BaZn2P2 (I4/mmm)
functional: optB88-vdW
average volume per atom: 21.4 Å³/atom
experiment: volume = 21.37 Å³/atom (diffraction)

ordered Sn0.75Ge0.25Se (Cm, #8), at 1 GPa
functional: DFT-LDA
computed smallest direct gap: 0.749 eV

SnO2 (Ibam, #72), at 6 GPa
functional: r²SCAN+D3(BJ)
min. optical phonon freq. at Γ (imag. as negative): 94.44 cm-1

PbZn3STe3 (R3m), on the lattice of HgZn3STe3
functional: DFT (r2SCAN)
nearest-neighbor distance averaged over all atoms: 2.542 Å
average nearest-neighbor distance at the 4-coordinate Pb site: 3.016 Å

NiTe (R-3m), +2% uniaxial strain along [1-100]
functional: r²SCAN+D3(BJ)
min. optical phonon freq. at Γ (imag. as negative): 79.48 cm-1

NiBaO3 (P63mc, #186), +1.6% uniaxial strain along [1-100]
functional: DFT (r2SCAN)
remark: doubtful
min. optical phonon freq. at Γ (imag. as negative): 29.49 cm-1
average high-frequency dielectric constant: 5.520
zero-frequency electronic refractive index (directional average): 2.349

ZnCdMg6S8 (P4/mmm, #123)
functional: DFT (r2SCAN)
computed smallest direct gap: 1.342 eV

LaFClI (R3m), +0.75% biaxial strain in the (0001) plane
functional: r²SCAN+D3(BJ)
remark: without LO-TO splitting
top zone-centre optical mode: 292 cm-1

CrTa5 (P-3m1, #164)
functional: SevenNet-0 (machine-learned potential)
arithmetic mean of the Voigt and Reuss shear moduli: 10.64 GPa
VRH-averaged elastic modulus E: 31.32 GPa
stiffness matrix element C11: 207.6 GPa
stiffness matrix element C12: 187.1 GPa
stiffness matrix element C13: 172.4 GPa
stiffness matrix element C33: 210.0 GPa

Al2CO (I-42d)
functional: DFT (PBEsol)
min. optical phonon freq. at Γ (imag. as negative): 264.3 cm-1

CsKAuBi (Ama2)
functional: r²SCAN+D3(BJ)
ΔHf: -0.50 eV per atom

GaIrTaLi (F-43m, #216)
functional: DFT-LDA
computed band gap: 0.69 eV

L10 MnPd (P4/mmm)
functional: r²SCAN+SOC
remark: not the ground state
magnetic moment: 2.30 μB per atom

Zr2Si3C5 (Imm2, #44)
functional: DFT (PBEsol)
calculated density: 4.766 g/cm3
nearest-neighbor distance averaged over all atoms: 1.944 Å
unit-cell edge length a: 3.270 Å
lattice constant b: 19.21 Å
unit-cell parameter c: 3.625 Å
average nearest-neighbor distance at the 4-coordinate Zr site: 2.294 Å

MnP-type NiSi (Pnma, #62), +1.5% biaxial strain in the (001) plane
functional: DFT (r2SCAN)
electronic density of states near the Fermi level (within about 0.2 eV): 0.243 states/eV per atom
E(ε) − E(0): 4.983 meV atom⁻¹
mean in-plane stress (negative in compression): 4.530 GPa

AlB3NAs3 (Pm)
functional: DFT (PBEsol)
remark: without LO-TO splitting
top zone-centre optical mode: 965 cm-1

PbGe7 (Pmm2)
functional: DFT (PBEsol)
ΔHf: 0.10 eV per atom

ordered MgAs0.5P3.5 (P1, #1), +2% biaxial strain in the (001) plane
functional: PET-MAD-S 1.6 (machine-learned potential)
E(ε) − E(0): 5.360 meV atom⁻¹
mean in-plane stress (negative in compression): 2.083 GPa

ζ′-SnAu5, at 10 GPa
functional: hybrid DFT (HSE06)
remark: without LO-TO splitting
top zone-centre optical mode: 158 cm-1

Zn5AlV2 (C222, #21)
functional: DFT (r2SCAN)
electronic density of states near the Fermi level (within about 0.4 eV): 0.372 states/eV per atom
spin polarization around the Fermi energy: -69.43 %
maximum zone-centre vibrational frequency of the computational cell: 293.8 cm-1
highest spin moment of any atom: 2.195 μB

NbGdO4 (I41/amd, #141)
functional: DFT (r2SCAN)
remark: without LO-TO splitting
top zone-centre optical mode: 899 cm-1

AlGa2P2As (Cm, #8)
functional: TASK
computed band gap: 2.35 eV

BiCo4Mn4Sb3 (P-43m, #215)
functional: PBEsol+SOC
computed band gap: 0.00 eV

WTiGeSi3 (P4mm, #99)
functional: DFT (r2SCAN)
electronic density of states near the Fermi level (within about 0.2 eV): 0.312 states/eV per atom
polarization-averaged intraband plasma energy: 4.641 eV
bare in-plane plasma frequency ωp,ab: 5.011 eV
c-axis unscreened plasma energy: 3.793 eV
orientation-averaged ρλ product: 14.58 10⁻¹⁶ Ω m²
ρλ perpendicular to the c-axis: 12.70 10⁻¹⁶ Ω m²